Simulation summary

Ni3AgAl4 (P4/mmm) by SevenNet-l3i5 (machine-learned potential) → lowest optical phonon at the zone centre (negative if imaginary) 40.85 cm⁻¹
CNb$_{2}$S MAX phase(11-20) surface (P6$_{3}$/mmc), 6.5 Å thick film by DFT (PBEsol) → work function 4.1 eV
orthorhombic Ca$_{4}$SeTe$_{3}$ (Cmmm) by optB86b-vdW → calculated widest gap near the Fermi level 1.528 eV, calculated gap between filled and empty levels 1.528 eV
tetragonal Bi$_{3}$La(100) surface (I4/mmm), 7.1 Å thick film by r2SCAN+SOC (remark: doubtful: it includes the strain energy of another functional's geometry) → surface energy 0.5 J/m2
hexagonal MnNi$_{3}$ (P6$_{3}$/mmc), Cd incorporated on the Mn sublattice (CdMn), sublattice concentration 1/6 by r2SCAN meta-GGA → density of states within about 0.4 eV of the Fermi level 0.707 states/eV per atom, spin polarisation near the Fermi level -49.31 %, net spin moment of the cell 29.98 μB, largest spin moment on one atom 3.703 μB
orthorhombic Mo$_{6}$Nb$_{5}$Ta(001) surface (Immm), 6.8 Å thick film by vdW-DF3-opt1 → density of states within about 0.2 eV of the Fermi level 1.202 states/eV per atom
Ru2Co2NiSi10, (110) film, about 9 Å thick (on the ordered crystal's own axes), with W for the outermost Co by HSE06 hybrid DFT → calculated band gap 0.0 eV
InGa3AlP5 (Imm2) by DSH → calculated widest gap near the Fermi level 2.261 eV, calculated gap between filled and empty levels 2.261 eV
TaFePt2 (P4/mmm), neutral Pt vacancy, 32-atom cell by DFT (PBEsol) → density of states within about 0.4 eV of the Fermi level 0.628 states/eV per atom, spin polarisation near the Fermi level -52.74 %, net spin moment of the cell 7.372 μB, largest spin moment on one atom 1.362 μB
1T-TaTe2 (P-3m1), sheet, 4 layers by rVV10 → work function 4.6 eV
monoclinic MoV$_{6}$(100) surface (C2/m), 13.3 Å thick film by HSE06 hybrid DFT → work function 4.0 eV
Ti5TaCo6, (010) film, about 12 Å thick ({110} on the underlying cubic axes), with Ir for the outermost Co by r2SCAN meta-GGA → density of states within about 0.2 eV of the Fermi level 0.698 states/eV per atom, spin polarisation near the Fermi level 52.51 %, largest spin moment on one atom 1.392 μB
NiF3, (11-20) film, about 10 Å thick, with Cl for the outermost F by DFT (PBEsol) → electron affinity 5.8 eV
RuBi2 (Pnnm) by r2SCAN meta-GGA → bulk modulus 103 GPa
Eu2SiS4 (P21/m), neutral Si-on-S antisite (site 1 of 3), 28-atom cell, from the pure elements by DFT (PBEsol) → formation energy 3.3 eV
stishovite (silicon dioxide) (P4$_{2}$/mnm), (100) surface, 8.4 Å thick film by DFT-LDA (remark: doubtful: it includes the strain energy of another functional's geometry) → surface energy 1.7 J/m2; vs experiment: SiO2 (phase not stated): mean surface energy = 0.287 J/m²
tetragonal Pd$_{2}$Pt$_{3}$(110) surface (I4/mmm), 5.8 Å thick film by DFT (PBEsol) → density of states within about 0.2 eV of the Fermi level 1.907 states/eV per atom
melilite-type Ba$_{2}$CuGe$_{2}$O$_{7}$ by DFT (PBEsol) → largest spin moment on one atom 0.607 μB
tetragonal Ga$_{7}$Pt$_{2}$Sc (I4/mmm), neutral Sc on the Ga site (ScGa) (10-fold site), 30 atoms per supercell, pure elements as reference by PET-OMAD-S (machine-learned potential) → formation energy -1.3 eV
tetragonal As$_{5}$Ca$_{8}$Se (I-4), Bi incorporated on the As sublattice (BiAs) (site 1 of 2), sublattice concentration 1/10 by PET-OMat-S (machine-learned potential) → substitution energy 1.0 eV
orthorhombic La$_{3}$O$_{12}$SrTi$_{4}$ (Pmm2), neutral La monovacancy (VLa) (site 1 of 3), simulation box of 40 atoms by PBEsol+DMFT → largest lasting moment of a d shell in the paramagnet 0.208 μB, largest instantaneous moment of a d shell 1.254 μB
TiSi2C3 (Imm2) by r2SCAN meta-GGA → formation energy -0.2 eV/atom
6H-lead(II) iodide (P3m1) by rev-vdW-DF2 → volume 42 Å³/atom; vs experiment: volume = 41.84 Å³/atom (diffraction)
rhombohedral HfP$_{2}$Sc(10-10) surface (R-3m), 10.6 Å thick film by HSE12s → calculated band gap 0.0 eV
hexagonal AuCu$_{2}$Mg$_{3}$Y$_{3}$(10-10) surface (P-62m), 6.4 Å thick film by HSE06 hybrid DFT → calculated band gap 0.0 eV
monoclinic CuO$_{4}$Ru (P2$_{1}$/c) by DFT (PBEsol) → volume 10 Å³/atom
trigonal Mo$_{3}$Se$_{2}$Te$_{6}$Ti (P3m1) by rVV10 → density of states within about 0.4 eV of the Fermi level 0.328 states/eV per atom
orthorhombic AgHg$_{3}$Nb$_{6}$ (Amm2) by r2SCAN meta-GGA → transverse speed of sound in a polycrystal 2.050 km/s, elastic Debye temperature 257.9 K
rhombohedral Mo$_{3}$Si$_{2}$V$_{3}$ (R32) by r2SCAN meta-GGA → lattice constant a 6.753 Å, lattice constant c 8.270 Å, density 7.577 g/cm³, mean distance to the nearest neighbour 2.449 Å, shortest distance between two atoms 2.388 Å
monoclinic MoNbW$_{4}$ (C2/m) by r2SCAN+SOC → calculated band gap 0.0 eV
Cr3Si-type triniobium aluminide, Rh incorporated on the Nb sublattice (RhNb), sublattice concentration 1/24 by HISS → density of states within about 0.4 eV of the Fermi level 0.731 states/eV per atom
monoclinic IrNiSe$_{4}$ (C2/m), freestanding sheet, number of layers: 1 by DFT-LDA → density of states within about 0.2 eV of the Fermi level 0.596 states/eV per atom